Simulation summary

carbon diselenide (CSe2) in Cmce, at 0.5 GPa / HSE06+D3 / computed band gap: 2.94 eV
SrCd4Mg in P4/mmm / DFT (r2SCAN) / computed band gap: 0.00 eV
Sc4PtNi2Sn in R-3m / DFT (PBEsol) / computed band gap: 0.00 eV
MgSc3O in Pm-3m / optB86b-vdW / computed band gap: 0.00 eV
L10 NiFe in P4/mmm, under +2.25% shear between [001] and [110] / HSE12s / computed band gap: 0.00 eV
L12 FePd3 in Pm-3m, at 7.5 GPa / HSEsol / computed band gap: 0.00 eV; vs measured: FePd3 (Pm-3m) at ambient pressure: band gap 0 eV (a metal, no gap)
Sn2Te5 in C2/m / WC (remark: doubtful: it relaxed to a cell whose proportions differ from the given one's by over 8%) / computed band gap: 0.00 eV
Ba2InSbO6 in P4/mmm / DFT (PBEsol) / computed band gap: 0.00 eV
NbPt2 in Fd-3m / PBEsol+DMFT / computed band gap: 0.00 eV
ordered Ba0.5Ca0.5O in P4/mmm / HISS / computed band gap: 4.14 eV
In2Al5P5N2 in R3m / hybrid DFT (HSE06) / computed band gap: 0.00 eV
CsCr5Se8 in C2/m, at 1 GPa / PBEsol+DMFT / computed band gap: 0.70 eV
YAuOS in Cmme, (001) in-plane biaxial strain of +1% / GW (G0W0@r2SCAN) / computed band gap: 0.97 eV
Ba2BiTaO6 in R-3, under +3.6% shear between [1-100] and [0001] / hybrid DFT (HSE06) / computed band gap: 3.57 eV; vs measured: Ba2BiTaO6 (R-3): band gap 3.2 eV (film, 40 nm, optical absorption)
Ta2CuCS2 in P3m1 / hybrid DFT (HSE06) / computed band gap: 0.00 eV
Ba2CoPO6 in Fm-3m / DFT (r2SCAN) (remark: doubtful: the run may have ended in a false, metastable or unconverged electronic or spin state) / computed band gap: 0.00 eV
C11b Cr2Al in I4/mmm, -2% uniaxial strain along [100] / hybrid DFT (HSE06) / computed band gap: 0.00 eV
C22H14N2 in P21/c, at 1 GPa / optB86b-vdW / computed band gap: 2.11 eV
NiPd3Au3Al in C2/c / DFT (PBEsol) / computed band gap: 0.00 eV
Rb2AgF5 in P4/mmm / hybrid DFT (HSE06) (remark: doubtful) / computed band gap: 0.41 eV
In2GaAl2BAs6 in P1, P1 configuration, 60% heteroatomic pairs / PBE0 / computed band gap: 1.34 eV
Co8Rh3 in C2/m / DFT (PBEsol) / computed band gap: 0.00 eV
Pb3Zn2S2Te3 in Imm2, constrained to the Cd3Zn2S2Te3 lattice / hybrid DFT (HSE06) / computed band gap: 0.44 eV
V2WN3 in P3, under biaxial strain of +2% in the (0001) plane, other dimensions fixed / DFT-LDA / computed band gap: 0.00 eV
C7H4NiO2S7 in C2/c, at 1 GPa / DSH / computed band gap: 1.05 eV
gallium(II) sulfide (GaS) in R-3m, at 1 GPa / PBEsol+D3 / computed band gap: 1.50 eV; vs measured: GaS (3-layer polytype, R-3m): band gap 2.55 eV (film, room-temperature photoluminescence)
PtCu3 in Pmm2, uniaxial strain ε = -1% along [010] / optB88-vdW / computed band gap: 0.00 eV; vs measured: unstrained PtCu3 (disordered fcc (A1), Fm-3m): band gap 0 eV (metallic, no gap)
CoFeBi2O8 in Cmmm, (100) in-plane biaxial strain of +1.5% / hybrid DFT (HSE06) / computed band gap: 0.00 eV
Ir7In in Fm-3m, constrained to the Pt7In lattice / hybrid DFT (HSE06) / computed band gap: 0.00 eV
manganese niobate (MnNb2O6) in P42/mnm, constrained to the CuNb2O6 lattice / HSE12 / computed band gap: 2.71 eV
RbCdCl2Br in P4/mmm, on the lattice of CsCdCl2Br / GW (G0W0@HSE06) / computed band gap: 3.72 eV
WAu3 in Pmmn, uniaxial strain ε = -0.75% along [010] / hybrid DFT (HSE06) / computed band gap: 0.00 eV